Simulation summary

ordered In0.8Ga0.2P0.8As0.2 (I-4m2) was studied in DFT (r2SCAN), where its elastic stiffness constant C13 equals 53.13 GPa, its elastic stiffness constant C33 equals 102.9 GPa, its elastic stiffness constant C44 equals 47.24 GPa, its Poisson's ratio from the Hill-averaged bulk and shear moduli equals 0.276, its Vickers hardness (empirical model) equals 5.505 GPa and its longitudinal sound speed in the polycrystalline material equals 4.944 km s⁻¹. Within optPBE-vdW, ordered Ba0.5Sr0.5Bi2O6 (C2/m) ((001) plane strained biaxially by -1.6%) (remark: doubtful) is found to have a harmonic mean of the directional hole effective masses of 4.141 m0. Within PET-OMat-S (machine-learned potential), AgPt2Mg4 (R-3m) ((0001) plane strained biaxially by -1.6%) is found to have an E(ε) − E(0) of 4.585 meV/atom and an average in-plane stress (tensile positive) of -2.495 GPa. TlAg7 (Fm-3m) was studied in hybrid DFT (HSE06), where its B0 equals 81 GPa. PbRbP (P63mc) was studied in DFT (PBEsol), where its harmonic mean of the directional hole effective masses equals 0.457 m0, its Hill-averaged shear modulus GH equals 14.54 GPa, its modulus of elasticity (Hill average) equals 36.42 GPa, its elastic stiffness constant C11 equals 49.28 GPa and its elastic stiffness constant C12 equals 16.77 GPa. Within vdW-DF-cx, Cs3TiF6 (I4/mmm) is found to have a maximum atom-resolved spin moment of 0.893 μ_B. Within DFT (r2SCAN), Zn2MgBa (R3m) (+1% uniaxial strain parallel to [0001]) is found to have a cell volume per atom of 27.7 Å³ per atom. Zr4FeNiSb2 (Pm) was studied in DFT (r2SCAN), where its formation enthalpy equals -0.54 eV/atom. Al4CuNi2 (R3m) was studied in DFT (PBEsol), where its electronic DOS in a window of about ±0.2 eV centered on the Fermi energy equals 0.451 states/eV per atom. KSbF6 (R-3) was studied in hybrid DFT (HSE06), where its cell volume per atom equals 16.3 Å³ per atom. L21 AlCo2Nb was studied in hybrid DFT (HSE06), where its magnetization M equals 0.52 μB/atom. Measurements on it find a saturation moment per atom of 0.338 μB (L2_1). Within DFT (PBEsol), InTaNi2 (P4/mmm) (on the lattice of AlTaNi2) is found to have a B0 of 299 GPa. Within mBJ, ordered Cd0.2Hg0.2Zn0.6Se (Imm2) ((001) plane strained biaxially by +3%, remaining dimensions unchanged) is found to have a harmonic mean of the directional hole effective masses of 0.402 m0. Within MACE-MPA-0 (machine-learned potential), Rb6O2ClBr (Cmmm) is found to have a Hill-averaged shear modulus GH of 9.56 GPa, a modulus of elasticity (Hill average) of 24.49 GPa, a Poisson's ratio from the Hill-averaged bulk and shear moduli of 0.281, a longitudinal sound speed in the polycrystalline material of 3.086 km s⁻¹, a vt (polycrystal) of 1.704 km s⁻¹ and a θD from elastic constants of 175.7 K. Ti3ZrO (Pm-3m) was studied in r2SCAN+rVV10, where its formation enthalpy equals -1.17 eV/atom. Within DFT (r2SCAN), InCd2AuSe4 (I-42m) is found to have a cell volume per atom of 28.2 Å³ per atom. Within MACE-MPA-0 (machine-learned potential), VSiC2 (P3m1) is found to have a B0 of 170 GPa. Within GW (G0W0 from PBEsol), Zn6STe5 (P3m1) ((10-10) plane strained biaxially by +3%, remaining dimensions unchanged) is found to have a calculated energy gap of 1.07 eV. ZnAl5Y4 (Amm2) (under uniaxial strain of +1% in the [100] direction, other dimensions fixed) was studied in OFR2, where its electronic DOS in a window of about ±0.2 eV centered on the Fermi energy equals 0.777 states/eV per atom. MnSr2Ge2OS6 (P-421m) (FM ordering) was studied in hybrid DFT (HSE06), where its calculated energy gap equals 3.08 eV. Experimentally, MnSr2Ge2OS6 (P-421m) has a band gap of 3.2 eV (powder, diffuse reflectance). Within DFT (PBEsol), MnCaPH (P63mc) (remark: not the ground state) is found to have a formation enthalpy of -0.50 eV/atom. ZnMg3N2O (P4/mmm) was studied in DFT (r2SCAN) (remark: doubtful), where its harmonic mean of the directional hole effective masses equals 1.187 m0. UIr2 (Fd-3m) was studied in DFT (PBEsol), where its formation enthalpy equals -0.49 eV/atom. NiW (Pmma) was studied in BLYP, where its electronic DOS in a window of about ±0.2 eV centered on the Fermi energy equals 0.821 states/eV per atom and its ⟨vF⟩ equals 3.667 10⁵ m/s. Al4P3As (R3m) was studied in DFT (LDA), where its cell volume per atom equals 20.7 Å³ per atom. CuPdCo4 (P-6) was studied in DFT (PBEsol), where its formation enthalpy equals 0.10 eV/atom. Within PET-OMat-S (machine-learned potential), AlMo4W2Ti (R-3m) (R-3m site ordering, fraction of unlike pairs = 50%) is found to have a formation enthalpy of -0.06 eV/atom. Within hybrid DFT (HSE06), Sn2InPd4Sb (Pmm2) is found to have a lowest zone-center optical phonon frequency (negative if imaginary) of 36.48 1/cm. HfZr5N5 (C2/m) was studied in DFT (PBEsol), where its formation enthalpy equals -1.84 eV/atom. Within DFT (PBEsol), Ni3Ti4 (P6/mmm) is found to have an elastic stiffness constant C33 of 279.5 GPa, an elastic stiffness constant C44 of 59.63 GPa, a Poisson's ratio from the Hill-averaged bulk and shear moduli of 0.285, a longitudinal sound speed in the polycrystalline material of 6.563 km s⁻¹, a vt (polycrystal) of 3.598 km s⁻¹ and a θD from elastic constants of 504.2 K. Within r2SCAN0, Hg4Cd2S3Se3 (P3m1) is found to have a calculated Eg (direct) of 1.199 eV. CdHg3STe3 (Amm2) was studied in DFT (r2SCAN), where its formation enthalpy equals -0.25 eV/atom.